Computed values

AlMg10As (Amm2), +1.2% axial strain in the [010] direction / DFT (PBEsol) / lattice constant a 10.13 Å / lattice constant b 3.223 Å / lattice constant c 15.67 Å / density 2.238 g/cm³ / mean distance to the nearest neighbour 3.003 Å / shortest distance from Mg to its first shell of neighbours 2.900 Å
cubic perovskite FeSrO3, spin-unpolarized / DFT (PBE) / lattice constant a 3.806 Å / density 5.767 g/cm³ / mean distance to the nearest neighbour 2.061 Å [experiment: FeSrO3 (perovskite type, Pm-3m): a = 3.869 Å; FeSrO3 (perovskite, Pm-3m): density 5.488 g/cm³ (from unit-cell volume)]
Sc2GeSiO7 (Cm) / DFT (PBEsol) / lattice constant a 6.478 Å / lattice constant b 8.611 Å / lattice constant c 4.823 Å / density 3.824 g/cm³ / mean distance to the nearest neighbour 1.753 Å
Ti3ZrO8 (C222) / DFT (PBEsol) / lattice constant a 5.405 Å / lattice constant b 9.893 Å / lattice constant c 5.414 Å / density 4.162 g/cm³ / mean distance to the nearest neighbour 1.939 Å / shortest distance from Zr to its first shell of neighbours 2.042 Å
Sr3Ir2O7 (Ccce), -2% uniaxial strain along [100] / r2SCAN meta-GGA / lattice constant a 5.392 Å / lattice constant b 21.02 Å / lattice constant c 5.566 Å / density 7.993 g/cm³ / mean distance to the nearest neighbour 2.116 Å / shortest distance from O to its first shell of neighbours 1.992 Å [experiment: Sr3Ir2O7 (orthorhombic Ruddlesden-Popper n=2, Bbeb, Ccce): a = 5.511, b = 5.512, c = 20.883 Å (single crystal, 295 K, Bbeb setting, synchrotron single-crystal x-ray diffraction, on the paper's own axes)]
NiCo2Ru (P3m1) / DFT (PBEsol) / lattice constant a 2.550 Å / lattice constant c 7.987 Å / density 10.25 g/cm³ / mean distance to the nearest neighbour 2.444 Å
TiFeBiPbO6 (Imm2), +1% isotropic strain within the (001) plane / r2SCAN meta-GGA / lattice constant a 5.440 Å / lattice constant b 5.451 Å / lattice constant c 8.995 Å / density 7.668 g/cm³ / mean distance to the nearest neighbour 1.986 Å / shortest distance from Bi to its first shell of neighbours 2.278 Å
14H-SiC / DFT (PBEsol) / lattice constant a 3.085 Å / lattice constant c 35.31 Å / density 3.204 g/cm³ / mean distance to the nearest neighbour 1.889 Å / shortest distance from C to its first shell of neighbours 1.888 Å / longest distance from C to its first shell of neighbours 1.897 Å [experiment: a = 3.08, c = 35.277 Å (diffraction); SiC (α, P63mc): density 3.2 g/cm³ (ceramic, sintered)]
Si2CO6 (C2), at 8 GPa / DFT-LDA / lattice constant a 7.265 Å / lattice constant b 4.636 Å / lattice constant c 4.952 Å / density 3.270 g/cm³ / mean distance to the nearest neighbour 1.470 Å / shortest distance from C to its first shell of neighbours 1.369 Å
TiHgK2Te4 (I-42m), -4.5% isotropic strain within the (001) plane / DFT (PBE) / lattice constant a 8.459 Å / lattice constant c 7.249 Å / density 5.359 g/cm³ / mean distance to the nearest neighbour 2.905 Å / shortest distance from K to its first shell of neighbours 3.520 Å / longest distance from K to its first shell of neighbours 3.703 Å
NbTaLiNaO6 (R3), +0.75% isotropic strain within the (0001) plane / DFT (PBEsol) / lattice constant a 5.384 Å / lattice constant c 13.71 Å / density 5.788 g/cm³ / mean distance to the nearest neighbour 1.977 Å / shortest distance from Li to its first shell of neighbours 2.188 Å / longest distance from Li to its first shell of neighbours 2.276 Å
Li2GeTeO6 (R3), +2% biaxial strain in the (0001) plane / DFT (PBE) / lattice constant a 5.162 Å / lattice constant c 13.09 Å / density 5.114 g/cm³ / mean distance to the nearest neighbour 1.947 Å / shortest distance from Li to its first shell of neighbours 2.017 Å / longest distance from Li to its first shell of neighbours 2.239 Å [experiment: unstrained Li2GeTeO6 (R3): a = 4.996, c = 14.335 Å (single crystal, 273 K, single-crystal X-ray diffraction)]
Al7PAs6 (R3m), -1.2% axial strain in the [0001] direction / DFT (PBE) / lattice constant a 4.038 Å / lattice constant c 68.22 Å / density 3.462 g/cm³ / mean distance to the nearest neighbour 2.448 Å / shortest distance from As to its first shell of neighbours 2.462 Å / longest distance from As to its first shell of neighbours 2.470 Å
RhNb (Pmma), +2% axial strain in the [010] direction / r2SCAN meta-GGA / lattice constant a 4.532 Å / lattice constant b 2.868 Å / lattice constant c 4.876 Å / density 10.26 g/cm³ / mean distance to the nearest neighbour 2.736 Å / shortest distance from Nb to its first shell of neighbours 2.736 Å [experiment: RhNb (Pmma): a = 4.51, b = 2.813, c = 4.808 Å (diffraction, on the paper's own axes)]
BP (Fmm2) / rev-vdW-DF2 / lattice constant a 3.214 Å / lattice constant b 7.346 Å / lattice constant c 5.552 Å / density 2.118 g/cm³ / mean distance to the nearest neighbour 1.852 Å [experiment: BP (sphalerite, F-43m): density 2.97 g/cm³ (theoretical (X-ray) density)]
TiZrHfN3 (P3m1) / DFT (PBEsol) / lattice constant a 3.136 Å / lattice constant c 7.640 Å / density 9.176 g/cm³ / mean distance to the nearest neighbour 2.190 Å / shortest distance from Zr to its first shell of neighbours 2.247 Å / longest distance from Zr to its first shell of neighbours 2.284 Å